Computed values

crystal & space group & case & functional & remark & result & experiment \\
\hline
Nb1 Ni1 Ta1 & #69 & - & SevenNet-l3i5 (machine-learned potential) & - & Hill-averaged shear modulus G_H 42.48 GPa; Young's modulus (Voigt–Reuss–Hill average) 119.4 GPa; Poisson's ratio (Hill) 0.405; polycrystalline longitudinal elastic wave velocity v_l 4.788 km/s; polycrystalline shear wave velocity 1.911 km/s; θ_D from elastic constants 256.7 K & - \\
La2Ni2Ga & Immm & - & SevenNet-l3i5 (machine-learned potential) & - & Hill-averaged shear modulus G_H 16.66 GPa; Young's modulus (Voigt–Reuss–Hill average) 46.81 GPa; Poisson's ratio (Hill) 0.405; polycrystalline longitudinal elastic wave velocity v_l 3.736 km/s; polycrystalline shear wave velocity 1.492 km/s; θ_D from elastic constants 183.5 K & - \\
Al2 Au2 Cu1 Sc2 Zn1 & #115 & - & PET-MAD-S 1.6 (machine-learned potential) & - & Hill-averaged shear modulus G_H 30.27 GPa; Young's modulus (Voigt–Reuss–Hill average) 82.80 GPa; elastic modulus C11 153.2 GPa; elastic modulus C12 69.13 GPa; elastic modulus C13 90.83 GPa; elastic modulus C33 129.9 GPa & - \\
Al1 As2 B3 P2 & #35 & - & PET-OMat-S (machine-learned potential) & - & Hill-averaged shear modulus G_H 83.39 GPa; Young's modulus (Voigt–Reuss–Hill average) 202.1 GPa; Poisson's ratio (Hill) 0.212; empirically estimated Vickers hardness 12.59 GPa; polycrystalline longitudinal elastic wave velocity v_l 7.825 km/s; polycrystalline shear wave velocity 4.733 km/s & - \\
ordered CuGaS0.5Se1.5 & #5 & - & SevenNet-0 (machine-learned potential) & - & Hill-averaged shear modulus G_H 21.38 GPa; Young's modulus (Voigt–Reuss–Hill average) 57.45 GPa; Poisson's ratio (Hill) 0.343; polycrystalline longitudinal elastic wave velocity v_l 4.179 km/s; polycrystalline shear wave velocity 2.041 km/s; θ_D from elastic constants 244.9 K & - \\
Na1 Se2 Tl1 & #160 & - & GGA-PBEsol & - & Hill-averaged shear modulus G_H 13.77 GPa; Young's modulus (Voigt–Reuss–Hill average) 36.75 GPa; elastic modulus C11 61.28 GPa; elastic modulus C12 36.17 GPa; elastic modulus C13 18.32 GPa; elastic modulus C33 65.58 GPa & - \\
ordered Sn0.75Si0.25O2 & #71 & - & rigid-ion Morse (force field) & - & Hill-averaged shear modulus G_H 114.6 GPa; Young's modulus (Voigt–Reuss–Hill average) 294.0 GPa; Poisson's ratio (Hill) 0.283; polycrystalline longitudinal elastic wave velocity v_l 7.688 km/s; polycrystalline shear wave velocity 4.227 km/s; θ_D from elastic constants 629.7 K & - \\
Ca1 Pt2 Sn1 V1 & #119 & - & PET-OMat-S (machine-learned potential) & - & Hill-averaged shear modulus G_H 22.81 GPa; Young's modulus (Voigt–Reuss–Hill average) 63.33 GPa; elastic modulus C11 110.0 GPa; elastic modulus C12 74.60 GPa; elastic modulus C13 89.99 GPa; elastic modulus C33 143.4 GPa & - \\
C3 V2 Zr4 & #157 & - & SevenNet-l3i5 (machine-learned potential) & doubtful: the cell is unstable against strain in DFT & Hill-averaged shear modulus G_H 56.11 GPa; Young's modulus (Voigt–Reuss–Hill average) 147.6 GPa; elastic modulus C11 261.3 GPa; elastic modulus C12 99.92 GPa; elastic modulus C13 84.17 GPa; elastic modulus C33 171.0 GPa & - \\
ordered AlP0.8As0.2 & #119 & - & GFN1-xTB (tight binding) & - & Hill-averaged shear modulus G_H 36.16 GPa; Young's modulus (Voigt–Reuss–Hill average) 92.38 GPa; elastic modulus C11 125.2 GPa; elastic modulus C12 28.84 GPa; elastic modulus C13 53.43 GPa; elastic modulus C33 100.7 GPa & - \\
NaInTe2 & I-42d & - & optB88-vdW & - & Hill-averaged shear modulus G_H 5.26 GPa; Young's modulus (Voigt–Reuss–Hill average) 14.48 GPa; elastic modulus C11 37.92 GPa; elastic modulus C12 21.06 GPa; elastic modulus C13 20.62 GPa & - \\
Br3 Cl3 Cs2 Zr1 & #1 & - & PET-OMAD-S (machine-learned potential) & - & Hill-averaged shear modulus G_H 5.30 GPa; Young's modulus (Voigt–Reuss–Hill average) 13.76 GPa; highest phonon frequency at q = 0 for the cell used in the calculation 295.4 cm-1; mixing energy relative to Cs2ZrCl6 and Cs2ZrBr6 in the P-3m1 structure 2.972 meV per atom; Poisson's ratio (Hill) 0.299; polycrystalline longitudinal elastic wave velocity v_l 2.153 km/s & - \\
Cd2 Mg3 Rh1 & #123 & - & PET-OMAD-S (machine-learned potential) & - & Hill-averaged shear modulus G_H 31.90 GPa; Young's modulus (Voigt–Reuss–Hill average) 82.33 GPa; elastic modulus C11 100.1 GPa; elastic modulus C12 53.44 GPa; elastic modulus C13 54.69 GPa; elastic modulus C33 72.63 GPa & - \\
ordered Sr2Zn0.5Mg0.5 & #123 & - & MACE-MPA-0 (machine-learned potential) & - & Hill-averaged shear modulus G_H 11.72 GPa; Young's modulus (Voigt–Reuss–Hill average) 28.95 GPa; elastic modulus C11 36.35 GPa; elastic modulus C12 6.58 GPa; elastic modulus C13 12.88 GPa; elastic modulus C33 26.59 GPa & - \\
Hf1 N1 Sc2 & #71 & - & PET-OMAD-S (machine-learned potential) & - & Hill-averaged shear modulus G_H 44.60 GPa; Young's modulus (Voigt–Reuss–Hill average) 116.3 GPa; Poisson's ratio (Hill) 0.304; polycrystalline longitudinal elastic wave velocity v_l 4.845 km/s; polycrystalline shear wave velocity 2.573 km/s; θ_D from elastic constants 330.3 K & - \\
Mg1 Mo1 N2 & #194 & under an applied pressure of 12 GPa & r²SCAN & - & Hill-averaged shear modulus G_H 230.3 GPa; Young's modulus (Voigt–Reuss–Hill average) 556.4 GPa; elastic modulus C11 654.5 GPa; elastic modulus C12 203.3 GPa; elastic modulus C13 130.0 GPa & - \\
SrRuIrO6 & P312 & - & SevenNet-l3i5 (machine-learned potential) & - & Hill-averaged shear modulus G_H 29.52 GPa; Young's modulus (Voigt–Reuss–Hill average) 79.14 GPa; elastic modulus C11 168.9 GPa; elastic modulus C12 97.43 GPa; elastic modulus C13 54.21 GPa; elastic modulus C33 79.48 GPa & - \\
SrAgLiGe2 & I-4m2 & - & PET-OMat-S (machine-learned potential) & - & Hill-averaged shear modulus G_H 32.74 GPa; Young's modulus (Voigt–Reuss–Hill average) 79.54 GPa; elastic modulus C11 84.06 GPa; elastic modulus C12 26.62 GPa; elastic modulus C13 29.54 GPa; elastic modulus C33 78.91 GPa & - \\
At3 Lu1 & #63 & - & PET-MAD-S 1.6+D3(BJ) (machine-learned potential) & - & Hill-averaged shear modulus G_H 10.72 GPa; Young's modulus (Voigt–Reuss–Hill average) 26.66 GPa; Poisson's ratio (Hill) 0.243 & - \\
Mo1 Ta2 V1 & #123 & - & PET-MAD-S 1.6 (machine-learned potential) & - & Hill-averaged shear modulus G_H 60.48 GPa; Young's modulus (Voigt–Reuss–Hill average) 161.6 GPa; elastic modulus C11 249.3 GPa; elastic modulus C12 116.0 GPa; elastic modulus C13 127.7 GPa; elastic modulus C33 238.6 GPa & - \\
Na2PH & I4mm & - & PET-OMAD-S (machine-learned potential) & - & Hill-averaged shear modulus G_H 12.27 GPa; Young's modulus (Voigt–Reuss–Hill average) 31.23 GPa; elastic modulus C11 49.75 GPa; elastic modulus C12 9.89 GPa; elastic modulus C13 10.48 GPa; elastic modulus C33 44.83 GPa & - \\
Mn1 O3 Si1 & #148 & - & GGA-PBEsol & - & Hill-averaged shear modulus G_H 54.94 GPa; Young's modulus (Voigt–Reuss–Hill average) 150.7 GPa; maximum spin magnetic moment on a single atom 4.093 μB; Poisson's ratio (Hill) 0.372 & - \\
Au1 Ga2 Zr1 & #123 & - & PET-OMAD-S (machine-learned potential) & - & Hill-averaged shear modulus G_H 45.01 GPa; Young's modulus (Voigt–Reuss–Hill average) 119.7 GPa; elastic modulus C11 159.2 GPa; elastic modulus C12 107.8 GPa; elastic modulus C13 91.23 GPa; elastic modulus C33 154.2 GPa & - \\
zinc-blende CdSe & - & - & r²SCAN & - & Hill-averaged shear modulus G_H 15.18 GPa; Young's modulus (Voigt–Reuss–Hill average) 41.52 GPa; elastic modulus C11 63.28 GPa; elastic modulus C12 46.50 GPa; elastic modulus C44 22.57 GPa; highest phonon frequency at q = 0 for the cell used in the calculation 180.5 cm-1 & CdSe (F-43m): Young's modulus 53 GPa (film, on GaSb (211)B substrate, nanoindentation); CdSe (P63mc): shear modulus 15.29 GPa (polycrystal, 295 K, from pulse-echo speeds of sound) \\
C1 N2 Si1 & #31 & - & PET-OMat-S (machine-learned potential) & - & Hill-averaged shear modulus G_H 161.8 GPa; Young's modulus (Voigt–Reuss–Hill average) 395.7 GPa; highest phonon frequency at q = 0 for the cell used in the calculation 1145 cm-1; mixing energy relative to CN and SiN in the Pnnm structure 237.3 meV per atom; Poisson's ratio (Hill) 0.223; polycrystalline longitudinal elastic wave velocity v_l 12.12 km/s & - \\
ordered SnCd2Se0.5Te2.5 & #156 & - & PET-MAD-S 1.6 (machine-learned potential) & - & Hill-averaged shear modulus G_H 21.08 GPa; Young's modulus (Voigt–Reuss–Hill average) 55.13 GPa; elastic modulus C11 74.24 GPa; elastic modulus C12 34.95 GPa; elastic modulus C13 34.12 GPa; elastic modulus C33 74.08 GPa & - \\
In1 Te2 Y1 & #166 & - & SOGGA & - & Hill-averaged shear modulus G_H 23.32 GPa; Young's modulus (Voigt–Reuss–Hill average) 56.65 GPa; elastic modulus C11 58.99 GPa; elastic modulus C12 12.59 GPa; elastic modulus C13 23.40 GPa; elastic modulus C33 63.19 GPa & - \\
Pt1 Ru3 Sc2 & #166 & - & SevenNet-0 (machine-learned potential) & - & Hill-averaged shear modulus G_H 32.08 GPa; Young's modulus (Voigt–Reuss–Hill average) 90.99 GPa; elastic modulus C11 231.1 GPa; elastic modulus C12 164.1 GPa; elastic modulus C13 149.7 GPa; elastic modulus C33 283.3 GPa & - \\
YPd6Sb & P4/mmm & - & MACE-MPA-0 (machine-learned potential) & - & Hill-averaged shear modulus G_H 43.48 GPa; Young's modulus (Voigt–Reuss–Hill average) 118.4 GPa; elastic modulus C11 211.3 GPa; elastic modulus C12 103.1 GPa; elastic modulus C13 114.6 GPa; elastic modulus C33 194.2 GPa & - \\
Co3 Fe6 Ge2 Si1 & #12 & - & PET-OMat-S (machine-learned potential) & - & Hill-averaged shear modulus G_H 47.26 GPa; Young's modulus (Voigt–Reuss–Hill average) 129.1 GPa; highest phonon frequency at q = 0 for the cell used in the calculation 329.6 cm-1; mixing energy relative to Fe2CoGe and Fe2CoSi in the P4/mmm structure 3.100 meV per atom; Poisson's ratio (Hill) 0.366; polycrystalline longitudinal elastic wave velocity v_l 5.229 km/s & - \\
MgCaTe2 & P4/mmm & - & PET-OMAD-S+D3(BJ) (machine-learned potential) & - & Hill-averaged shear modulus G_H 30.95 GPa; Young's modulus (Voigt–Reuss–Hill average) 75.35 GPa; elastic modulus C11 84.93 GPa; elastic modulus C12 37.83 GPa; elastic modulus C13 10.76 GPa; elastic modulus C33 111.5 GPa & - \\
InAlPSb & P-4m2 & - & LDA & - & Hill-averaged shear modulus G_H 31.45 GPa; Young's modulus (Voigt–Reuss–Hill average) 81.10 GPa; elastic modulus C11 114.4 GPa; elastic modulus C12 29.71 GPa; elastic modulus C13 49.57 GPa & - \\